Ba2Mg2P2O (space group I4/mmm) by DFT-r2SCAN => volume 22.4 Å³ per atom
Mg2Si (space group Fm-3m) by DFT-r2SCAN => volume 21.1 Å³ per atom [observed: volume 21.22 Å³/atom (diffraction)]
VMgGe (space group P4/nmm), 6 GPa by DFT-PBEsol => volume 15.5 Å³ per atom
PNO (space group Cc), +1% equibiaxial strain in (001) by DFT-HSE06 => volume 13.0 Å³ per atom
Al<sub>2</sub>Au<sub>2</sub>CaSr (space group P-3m1) by DFT (LDA) => volume 22.1 Å³ per atom
ordered In<sub>0.25</sub>Al<sub>0.75</sub>P (space group P-4m2), 1 GPa by GFN1-xTB (tight binding) => volume 22.4 Å³ per atom
ZrGe (space group Cmcm), -1.5% biaxial strain in the (001) plane by DFT-HSE06 => volume 18.3 Å³ per atom
IrPtSi (space group F-43m) by PET-OMAD-S (machine-learned potential) => volume 14.7 Å³ per atom
CdMgSeS (space group I4<sub>1</sub>md) by DFT-r2SCAN => volume 20.5 Å³ per atom
GeNb<sub>2</sub>SiSb<sub>2</sub> (space group P-4m2) by DFT-HSE06 => volume 18.4 Å³ per atom
Al<sub>3</sub>Ga<sub>3</sub>TeSe<sub>2</sub>S<sub>3</sub> (space group P31m), -2% equibiaxial strain in (0001) by HSE06+D3(BJ) => volume 22.6 Å³ per atom
GaZnSr (space group Imm2) by r²SCAN+D3(BJ)+SOC => volume 22.9 Å³ per atom
Au<sub>2</sub>Zr<sub>8</sub>InMg (space group I4/mmm) by HISS => volume 22.0 Å³ per atom
AlMn<sub>3</sub>V<sub>2</sub> (space group Cmmm), under uniaxial strain of -0.8% in the [100] direction by PET-OMat-S (machine-learned potential) => volume 12.2 Å³ per atom
ordered GaP<sub>0.75</sub>As<sub>0.25</sub> (space group R-3m) by HSE12s => volume 17.3 Å³ per atom
Hf3Se2 (space group I4/mmm) by rVV10 => volume 22.0 Å³ per atom
RbCsH<sub>2</sub>Cl<sub>4</sub> (space group I422) by DFT-HSE06 => volume 29.4 Å³ per atom
zirconium(IV) sulfide (ZrS<sub>2</sub>) (space group Fd-3m) by DFT-HSE06 => volume 23.8 Å³ per atom
AuAg<sub>2</sub>Pt<sub>3</sub>Ca<sub>3</sub>Sr<sub>3</sub> (space group C2) by N12 => volume 25.9 Å³ per atom
iron diboride (FeB<sub>2</sub>) (space group R-3m) by BEEF-vdW => volume 7.6 Å³ per atom [observed: FeB2 (P6/mmm): volume 8.12 Å³/atom (diffraction)]
InZnY<sub>2</sub> (space group P4/mmm), under uniaxial strain of +1.2% in the [001] direction by MS0 => volume 24.5 Å³ per atom
AlB<sub>2</sub>N<sub>3</sub> (space group P3m1), +1% equibiaxial strain in (11-20) by PET-OMAD-S (machine-learned potential) => volume 7.5 Å³ per atom
SnAg<sub>4</sub>Sb (space group P4/mmm) by DFT-HSE06 => volume 20.5 Å³ per atom
ZrCu<sub>2</sub>P<sub>2</sub> (space group P-3m1) by SOGGA11 => volume 16.3 Å³ per atom
Zn<sub>2</sub>PdCoN (space group P4/mmm) by MACE-MPA-0 (machine-learned potential) => volume 12.5 Å³ per atom
InLiP (space group P-3m1) by PBEsol+D3(BJ) => volume 19.8 Å³ per atom
chalcopyrite silver aluminium telluride, -0.8% equibiaxial strain in (110) by DFT-PBEsol => volume 29.6 Å³ per atom [observed: unstrained AgAlTe2 (I-42d): volume 29.31 Å³/atom (diffraction)]
W2IrPt (space group P4/mmm) by DFT-r2SCAN => volume 15.1 Å³ per atom
fluorite-type strontium dichloride (space group Fm-3m) by DFT-r2SCAN => volume 28.4 Å³ per atom [observed: volume 28.30 Å³/atom (diffraction)]
Al<sub>2</sub>CuPt<sub>2</sub> (space group P3m1) by DFT (LDA) => volume 15.2 Å³ per atom
RhLaAs (space group P6<sub>3</sub>/mmc) by rev-vdW-DF2 => volume 22.2 Å³ per atom [observed: RhLaAs (I41md): volume 21.84 Å³/atom (diffraction)]
NbZrAs (space group I4/mmm) by TM => volume 18.1 Å³ per atom